Ga2Li2SeSTe2 (space group P1) by PBEsol => mean electronic relative permittivity 6.792, long-wavelength refractive index (mean over directions) 2.606
Pb6SiO8 (space group F-43m) by SOGGA11 => mean electronic relative permittivity 5.071, long-wavelength refractive index (mean over directions) 2.252, birefringence (extraordinary less ordinary index) 0.000
Rb3CsHFBr2 (space group Pm) by r²SCAN+D3(BJ) => mean electronic relative permittivity 2.468, long-wavelength refractive index (mean over directions) 1.571
Pd2ZrO6 (space group P-31m), ε_[1-100] = +1%, uniaxial by PBEsol (remark: doubtful) => mean electronic relative permittivity 10.22, long-wavelength refractive index (mean over directions) 3.197
CaGe4O9 (space group C2), (010) biaxial strain, ε = +1% by r²SCAN+D3(BJ)-ATM => mean electronic relative permittivity 3.282, long-wavelength refractive index (mean over directions) 1.812
SrP2O6 (strontium metaphosphate) (space group P-31m) by LDA => mean electronic relative permittivity 3.162, long-wavelength refractive index (mean over directions) 1.778, birefringence (extraordinary less ordinary index) -0.048 [expt.: SrP2O6 (amorphous): refractive index 1.5614 (at 546 nm, metaphosphate glass)]
InKCl3 (space group R3) by AK13 => mean electronic relative permittivity 2.728, long-wavelength refractive index (mean over directions) 1.652
ScYSbAsO8 (space group I-4m2) by HLE16 => mean electronic relative permittivity 3.669, long-wavelength refractive index (mean over directions) 1.916, birefringence (extraordinary less ordinary index) 0.133
MgGa2Se4 (magnesium gallium selenide) (space group I-42m) by PBEsol (remark: doubtful) => mean electronic relative permittivity 7.116, mean lattice thermal conductivity at 300 K 8.660 W/(m K), lattice thermal conductivity across the c axis at 300 K 10.77 W/(m K), lattice thermal conductivity along the c axis at 300 K 4.431 W/(m K), mean lattice thermal conductivity at 300 K with a single isotope of each element 8.935 W/(m K), long-wavelength refractive index (mean over directions) 2.668
BeCd4S5 (space group I-4) by N12 => mean electronic relative permittivity 5.671, long-wavelength refractive index (mean over directions) 2.381, birefringence (extraordinary less ordinary index) 0.009
ScRbGeBr3Cl3 (space group P1) by PBEsol => mean electronic relative permittivity 3.550, long-wavelength refractive index (mean over directions) 1.884
Bi2OS2 (space group Ibam) by r²SCAN => mean electronic relative permittivity 10.77, long-wavelength refractive index (mean over directions) 3.282
TiHfZnMgN4 (space group P2/m) by N12 (remark: doubtful) => mean electronic relative permittivity 11.00, long-wavelength refractive index (mean over directions) 3.316
Li2ClI (space group I-42d), +1.5% biaxial strain in the (001) plane by AM05 => mean electronic relative permittivity 2.905, long-wavelength refractive index (mean over directions) 1.704, birefringence (extraordinary less ordinary index) 0.006
HgF2 (mercuric fluoride) (space group Pnma) by PBEsol (remark: doubtful) => mean electronic relative permittivity 4.455, long-wavelength refractive index (mean over directions) 2.111
ScFrTe2 (space group P6_3/mmc) by SG4 (remark: doubtful) => mean electronic relative permittivity 8.999, long-wavelength refractive index (mean over directions) 3.000
In4Ca2S7O (space group R3m) by r²SCAN => mean electronic relative permittivity 5.413, long-wavelength refractive index (mean over directions) 2.327
BiTeF (space group P6_3mc) by SOGGA => mean electronic relative permittivity 9.367, long-wavelength refractive index (mean over directions) 3.061
AsNO (space group P32), on the lattice of PNO by r²SCAN+D3(BJ) => mean electronic relative permittivity 4.332, long-wavelength refractive index (mean over directions) 2.081, birefringence (extraordinary less ordinary index) 0.038
Ga2Se3 (gallium(III) selenide) (space group I4_1md), (001) biaxial strain, ε = +2.4% by r²SCAN+D3(BJ)-ATM => mean electronic relative permittivity 5.370, long-wavelength refractive index (mean over directions) 2.317, birefringence (extraordinary less ordinary index) -0.095 [expt.: unstrained Ga2Se3 (F-43m): refractive index 2.7 (Wemple-DiDomenico fit to the index from reflectance below the gap); unstrained Ga2Se3 (phase not stated): electronic permittivity 8.9]
KLiZnTe2 (space group Cm) by PBEsol (remark: doubtful) => mean electronic relative permittivity 6.317, long-wavelength refractive index (mean over directions) 2.513
HgCd2MgSe4 (space group I-42m) by PBEsol (remark: doubtful) => mean electronic relative permittivity 7.934, mean lattice thermal conductivity at 300 K 2.113 W/(m K), lattice thermal conductivity across the c axis at 300 K 2.159 W/(m K), mean lattice thermal conductivity at 300 K with a single isotope of each element 2.126 W/(m K)
ZrGeO4 (zirconium germanate) (space group I-4m2) by AK13 => mean electronic relative permittivity 3.974, long-wavelength refractive index (mean over directions) 1.994, birefringence (extraordinary less ordinary index) 0.024
Zn3CdS4 (space group R3m), P = 6 GPa by r²SCAN+D3(BJ)-ATM => mean electronic relative permittivity 5.484, long-wavelength refractive index (mean over directions) 2.342, birefringence (extraordinary less ordinary index) 0.052
Ca4Po3Te (space group Pm-3m) by PBEsol (remark: doubtful) => mean electronic relative permittivity 7.682, long-wavelength refractive index (mean over directions) 2.772
Mg2PbGeN4 (space group Pmn21), on the lattice of Mg2SnGeN4 by PBEsol (remark: doubtful) => mean electronic relative permittivity 6.771, long-wavelength refractive index (mean over directions) 2.602
AuRbCsAs (space group Ama2) by r²SCAN => mean electronic relative permittivity 6.189, long-wavelength refractive index (mean over directions) 2.488
RbAuS2 (space group Pmmm) by PBEsol (remark: doubtful) => mean electronic relative permittivity 6.087, mean lattice thermal conductivity at 300 K 2.305 W/(m K), mean lattice thermal conductivity at 300 K with a single isotope of each element 2.335 W/(m K), long-wavelength refractive index (mean over directions) 2.467
AuNaRbSb (space group Ama2) by PBEsol (remark: doubtful) => mean electronic relative permittivity 9.770, long-wavelength refractive index (mean over directions) 3.126
LiAuPbTe2 (space group P2/c) by PBEsol (remark: doubtful) => mean electronic relative permittivity 13.95, long-wavelength refractive index (mean over directions) 3.735
NbK2O3F (space group I4mm) by r²SCAN+D3(BJ)-ATM => mean electronic relative permittivity 3.451, long-wavelength refractive index (mean over directions) 1.858, birefringence (extraordinary less ordinary index) -0.314
CdGa2S4 (cadmium thiogallate) (space group P-42m) by HLE16 => mean electronic relative permittivity 4.492, long-wavelength refractive index (mean over directions) 2.119, birefringence (extraordinary less ordinary index) -0.058 [expt.: CdGa2S4 (I-4): electronic permittivity 6.2 (along c, 300 K), refractive index 2.3 (single crystal, at 500 nm, in the basal plane)]